[DFT (r2SCAN)] β-cristobalite silica [#122], biaxially strained by -1.5% in the (001) plane: V/N = 14.7 A^3/atom; vs lab value: unstrained SiO2 (P3221): volume 12.57 Å³/atom (diffraction)
[DFT (PBEsol)] AlInP2 [#156]: unit-cell edge length a = 3.997 angstrom, lattice parameter c = 6.581 angstrom, density ρ = 3.716 g/cm³, average nearest-neighbor distance ⟨d_NN⟩ = 2.410 angstrom, shortest Al–neighbor distance in the first coordination shell = 2.363 angstrom, d_max from Al to its first coordination shell = 2.416 angstrom
[DFT (PBEsol)] vacancy-ordered double perovskite cesium hexachlorostannate, ε_biax = +1% in the (001) plane, all other strains zero: E_strained − E_unstrained = 0.219 meV per atom, average in-plane stress (σ_xx + σ_yy)/2 (tensile > 0) = 0.233 GPa
[DFT (PBEsol)] W3VN4 [#187]: ΔE_f = -0.59 eV atom⁻¹
[HSE03] BeZnS2 [P-4m2]: computed bandgap = 3.86 eV
[revTPSS] TlI [Cmcm]: computed bandgap = 2.11 eV; vs lab value: band gap 2.79 eV
[DFT (PBEsol)] AuAgMg2 [#123] (remark: doubtful: the cell and its end members may not have kept one structure): alloy formation enthalpy from the Pm-3m parent compounds MgAg and MgAu = -5.738 meV per atom
[DFT-LDA] B2 RuSc [#221], biaxially strained by +0.5% in the (001) plane: V/N = 15.6 A^3/atom; vs lab value: unstrained RuSc (Pm-3m): volume 16.43 Å³/atom (diffraction)
[PBE+SOC] A15 trivanadium silicide: density of states within about 0.2 eV of the Fermi energy = 1.508 states/eV per atom
[DFT (PBEsol)] 3R-CuLaO2, at 8 GPa: computed bandgap = 2.37 eV
[DFT (PBEsol)] gallium phosphide, biaxially strained by +1.2% in the (001) plane: CBM effective mass = 0.31 m₀; vs lab value: unstrained GaP (F-43m): electron mass 0.35 m_e (298 K)
[GW (G0W0@PBE)] zinc-blende ZnSe [F-43m], at 2 GPa: computed bandgap = 2.53 eV; vs lab value: ZnSe (F-43m) at ambient pressure: band gap 2.67 eV (300 K, direct)
[DFT-LDA] epsilon-hafnium dihydride: elastic stiffness coefficient c13 = 132.8 GPa, elastic stiffness coefficient c33 = 187.6 GPa, elastic stiffness coefficient c44 = 44.53 GPa, Poisson's ratio (Voigt–Reuss–Hill average) = 0.393, longitudinal wave velocity of the polycrystalline aggregate = 4.217 km s⁻¹, aggregate shear-wave velocity V_S = 1.768 km s⁻¹
[DFT-LDA] AlGaP2 [P-4m2]: alloy formation enthalpy from the F-43m parent compounds GaP and AlP = 4.571 meV per atom
[DFT (PBEsol)] BiAgK2Cl6 [#225]: CBM effective mass = 0.37 m₀
[DFT (r2SCAN)] AuLaGe [#186], at 1 GPa: unit-cell edge length a = 4.480 angstrom, lattice parameter c = 8.159 angstrom, density ρ = 9.568 g/cm³, average nearest-neighbor distance ⟨d_NN⟩ = 2.795 angstrom, shortest Ge–neighbor distance in the first coordination shell = 2.601 angstrom, d_max from Ge to its first coordination shell = 2.601 angstrom; vs lab value: AuLaGe (P63mc) at ambient pressure: a = 4.462, c = 8.161 Å (diffraction)
[DFT (PBEsol)] Cs3KF4 [Pm-3m]: V/N = 25.0 A^3/atom
[DFT (PBE)] cubic diamond (carbon), biaxially strained by +0.8% in the (001) plane: V/N = 5.8 A^3/atom; vs lab value: unstrained C (Fd-3m): volume 5.67 Å³/atom (diffraction)
[DFT (PBEsol)] silicon carbide [#156], at 2.5 GPa: lowest zone-center optical phonon frequency (negative if imaginary) = 163.3 cm⁻¹, average lattice thermal conductivity at 300 K = 435.0 W/(m K), κ_ph(300 K) perpendicular to the c axis = 467.4 W/(m K), lattice thermal conductivity in the c direction at 300 K = 370.3 W/(m K), orientation-averaged phonon thermal conductivity at 300 K for isotopically pure material = 494.2 W/(m K); vs lab value: SiC (6H, P63mc): thermal conductivity 4.9 W/(cm K) (293 K, doping 1e17 cm-3); SiC (6H, P63mc) at ambient pressure: thermal conductivity 273 W/(m K) (single crystal, along c, 300 K, semi-insulating); SiC (hexagonal α, P63mc) at ambient pressure: thermal conductivity 490 W/(m K) (single crystal, in the basal plane, 298 K)
[PBEsol+D3(BJ)] indium phosphide, biaxially strained by +1.5% in the (111) plane: V/N = 25.1 A^3/atom; vs lab value: unstrained InP (F-43m): volume 25.41 Å³/atom (diffraction)
[DFT (PBEsol)] Mg4NaK3Sb4 [#107]: density ρ = 3.301 g/cm³, average nearest-neighbor distance ⟨d_NN⟩ = 3.111 angstrom, unit-cell edge length a = 6.699 angstrom, lattice parameter c = 16.25 angstrom, mean interatomic distance between sodium and its 13 nearest neighbouring atoms = 3.761 angstrom, mean interatomic distance between potassium and its 13 nearest neighbouring atoms = 3.785 angstrom
[PET-MAD-S 1.6 (machine-learned potential)] Ga2Hf [#191] (remark: doubtful: it relaxed to a cell whose proportions differ from the given one's by over 8%): elastic stiffness coefficient c11 = 87.67 GPa, elastic stiffness coefficient c12 = 98.08 GPa, elastic stiffness coefficient c13 = 74.87 GPa, elastic stiffness coefficient c33 = 120.5 GPa, elastic stiffness coefficient c44 = 81.79 GPa
[DFT (PBEsol)] rutile iridium oxide, at 4.5 GPa: V/N = 10.4 A^3/atom; vs lab value: IrO2 (P42/mnm) at ambient pressure: volume 10.68 Å³/atom (diffraction)
[DFT (PBEsol)] Y4P3S [Pm-3m]: V/N = 21.6 A^3/atom